Calculations on K₂NiAs₂ (Cmcm) with r2SCAN yield an atomic volume of 26.3 Å3/atom. When it is measured, the volume is 26.32 Å³/atom (diffraction).

With r2SCAN, we obtain for Be₂SiON₂ (P6₃mc) a net magnetization of 0.00 μB/atom.

With r2SCAN, we obtain for Hf₂Mn₃Al (R-3m) a net magnetization of 0.00 μB/atom.

With r²SCAN+rVV10, we obtain for Sn₂OBr₂·H₂O (P4₂) a net magnetization of 0.00 μB/atom.

With r2SCAN, we obtain for BAsO₃Se (P2₁) a crystallographic density Dx of 3.38 g cm⁻³, an E_compound − E_competing phases of 15 meV/atom and a cohesive energy (E_coh) of 4.92 eV atom⁻¹.

Calculations on Co₂Sb₂Se₅ (Pmn2₁) with r²SCAN+rVV10 yield a crystallographic density Dx of 6.59 g cm⁻³, an E_compound − E_competing phases of 38 meV/atom, a cohesive energy (E_coh) of 3.52 eV atom⁻¹ and a DOS(EF) of 0.17 per eV per atom.

With r²SCAN+rVV10, we obtain for Cs6TeS (Imm2) a crystallographic density Dx of 3.25 g cm⁻³, an E_compound − E_competing phases of 71 meV/atom, a cohesive energy (E_coh) of 2.16 eV atom⁻¹ and a DOS(EF) of 0.37 per eV per atom.

Calculations on Cs₂HgSn (I-4c2) with r2SCAN yield an E_form of -0.28 eV atom⁻¹.